Computed values

According to r²SCAN, tetragonal Be<sub>2</sub>Nd<sub>2</sub>SiO<sub>7</sub> (space group #113) (remark: without LO-TO splitting) has a highest optical phonon frequency at Γ of 993 cm-1.

At the r²SCAN level, monoclinic BiLuO<sub>3</sub> (space group #15) (remark: without LO-TO splitting) shows a highest optical phonon frequency at Γ of 635 cm-1.

At the r²SCAN level, Ga<sub>3</sub>Li<sub>4</sub>Si<sub>3</sub>O<sub>12</sub>Cl sodalite (remark: without LO-TO splitting) shows a highest optical phonon frequency at Γ of 1019 cm-1.

At the r²SCAN+rVV10 level, tetragonal SnMgAg<sub>2</sub>Se<sub>4</sub> (space group #82) (remark: without LO-TO splitting) shows a highest optical phonon frequency at Γ of 284 cm-1.

At the r²SCAN+U level, monoclinic ZrCeF<sub>7</sub> (space group #4) (remark: without LO-TO splitting) shows a highest optical phonon frequency at Γ of 622 cm-1.

At the r²SCAN+rVV10 level, monoclinic Ba<sub>6</sub>OSe<sub>3</sub>S<sub>2</sub> (space group #12) (remark: has imaginary modes; without LO-TO splitting) shows a highest optical phonon frequency at Γ of 219 cm-1.

At the r²SCAN+rVV10 level, Sb2Se2S (space group R3m) (remark: without LO-TO splitting) shows a highest optical phonon frequency at Γ of 256 cm-1.

At the r²SCAN+U level, monoclinic MnCoNd<sub>2</sub>O<sub>6</sub> (space group #14) (remark: without LO-TO splitting) shows a highest optical phonon frequency at Γ of 624 cm-1.

According to r²SCAN, orthorhombic RuAsP (space group #31) (remark: without LO-TO splitting) has a highest optical phonon frequency at Γ of 453 cm-1.

According to r²SCAN, hexagonal ZnBaSiO<sub>4</sub> (space group #173) (remark: without LO-TO splitting) has a highest optical phonon frequency at Γ of 987 cm-1.

According to r²SCAN, hexagonal CaAs<sub>2</sub>O<sub>6</sub> (space group #193) (remark: without LO-TO splitting) has a highest optical phonon frequency at Γ of 785 cm-1.

At the r²SCAN+rVV10 level, monoclinic BaTeSe (space group #9) (remark: without LO-TO splitting) shows a highest optical phonon frequency at Γ of 177 cm-1.

At the r²SCAN level, Ag2Nb4O11 (space group R-3c) (remark: has imaginary modes; without LO-TO splitting) shows a highest optical phonon frequency at Γ of 850 cm-1.

According to r²SCAN, hexagonal GaSr<sub>3</sub>N<sub>3</sub> (space group #176) (remark: without LO-TO splitting) has a highest optical phonon frequency at Γ of 593 cm-1.

At the r²SCAN level, tetragonal Pa<sub>3</sub>Cs<sub>4</sub>O<sub>10</sub> (space group #139) (remark: without LO-TO splitting) shows a highest optical phonon frequency at Γ of 628 cm-1.

According to r²SCAN, CsZn4(BO3)3 (space group P2/c) (remark: without LO-TO splitting) has a highest optical phonon frequency at Γ of 1402 cm-1.

According to r²SCAN+rVV10, Ge2TeSe (space group Pm) (remark: without LO-TO splitting) has a highest optical phonon frequency at Γ of 178 cm-1.

At the r²SCAN level, orthorhombic InLa<sub>2</sub>SbO<sub>7</sub> (space group #74) (remark: without LO-TO splitting) shows a highest optical phonon frequency at Γ of 722 cm-1.

According to r²SCAN, triclinic AuCuF<sub>5</sub> (space group #2) (remark: without LO-TO splitting) has a highest optical phonon frequency at Γ of 595 cm-1.

At the r²SCAN level, orthorhombic Ir<sub>2</sub>NdB<sub>2</sub> (space group #70) (remark: without LO-TO splitting) shows a highest optical phonon frequency at Γ of 811 cm-1.

According to r²SCAN+U, BaCrP2O7 (space group P-1) (remark: without LO-TO splitting) has a highest optical phonon frequency at Γ of 1209 cm-1.

At the r²SCAN+U level, ludwigite Ni<sub>5</sub>SnO<sub>10</sub>B<sub>2</sub> (remark: without LO-TO splitting) shows a highest optical phonon frequency at Γ of 1342 cm-1.

In experiments on PtS2 (P-3m1), the highest zone-centre phonon is 343 cm⁻¹ (film, Raman). At the r²SCAN+rVV10 level, rhombohedral PtS<sub>2</sub> (space group #166) (remark: without LO-TO splitting) shows a highest optical phonon frequency at Γ of 348 cm-1.

At the r²SCAN+rVV10 level, santite (KB<sub>5</sub>O<sub>6</sub>(OH)<sub>4</sub>·2H<sub>2</sub>O) (remark: without LO-TO splitting) shows a highest optical phonon frequency at Γ of 3523 cm-1.

At the r²SCAN level, tetragonal Sc<sub>2</sub>Cu<sub>2</sub>Ba<sub>3</sub>O<sub>5</sub>S<sub>2</sub> (space group #139) (remark: without LO-TO splitting) shows a highest optical phonon frequency at Γ of 715 cm-1.

According to r²SCAN, orthorhombic CuDyPbSe<sub>3</sub> (space group #62) (remark: without LO-TO splitting) has a highest optical phonon frequency at Γ of 202 cm-1.

According to r²SCAN+U, cubic Mo<sub>2</sub>Ca<sub>3</sub>Si<sub>3</sub>O<sub>12</sub> (space group #230) (remark: without LO-TO splitting) has a highest optical phonon frequency at Γ of 1000 cm-1.

According to r²SCAN, aragonite-type PrBO<sub>3</sub> (remark: without LO-TO splitting) has a highest optical phonon frequency at Γ of 1394 cm-1.

According to r²SCAN, MgAlB14 (space group Imma) (remark: without LO-TO splitting) has a highest optical phonon frequency at Γ of 1065 cm-1.

At the r²SCAN level, cubic CsMgAsO<sub>4</sub>·6H<sub>2</sub>O (space group #216) (remark: has imaginary modes; without LO-TO splitting) shows a highest optical phonon frequency at Γ of 3307 cm-1.

According to r²SCAN+rVV10, HfMo2O8 (space group P-31c) (remark: has imaginary modes; without LO-TO splitting) has a highest optical phonon frequency at Γ of 1031 cm-1.

According to r²SCAN+rVV10, triclinic GaAsSeS<sub>3</sub> (space group #1) (remark: without LO-TO splitting) has a highest optical phonon frequency at Γ of 401 cm-1.